Q: What does PET-OMAD-S+D3(BJ) (machine-learned potential) give for BaSiP2O8 (C2/m) (-2% uniaxial strain along [010])?
A: The cell volume per atom is 12.1 Å^3/atom.

Task: estimate the r²SCAN result for ZnCrO3 (R-3).
Answer: cell volume per atom 9.8 Å^3/atom

Q: What does rigid-ion Morse (force field) give for zinc orthosilicate (I-42m) (uniaxially strained by +0.5% along [001])?
A: The cell volume per atom is 12.3 Å^3/atom.
Experimentally, unstrained Zn2SiO4 (R-3) has a volume of 12.52 Å³/atom (diffraction).

Task: estimate the r²SCAN result for AgCuZnSiTe3Se (P1).
Answer: cell volume per atom 26.7 Å^3/atom

Q: What does r2SCAN+rVV10 give for Sr4GeS5 (I4)?
A: The cell volume per atom is 26.2 Å^3/atom.

Task: estimate the MACE-MPA-0 (machine-learned potential) result for corundum-type diindium trisulfide ((11-20) plane strained biaxially by -1%).
Answer: cell volume per atom 22.4 Å^3/atom
In experiments on unstrained In2S3 (R-3c), the volume is 21.83 Å³/atom (diffraction).

Task: estimate the MACE-MPA-0 (machine-learned potential) result for Au2AgZn (P4/mmm).
Answer: cell volume per atom 17.1 Å^3/atom

Q: What does PBEsol give for VFeCoSn (F-43m)?
A: The cell volume per atom is 13.0 Å^3/atom.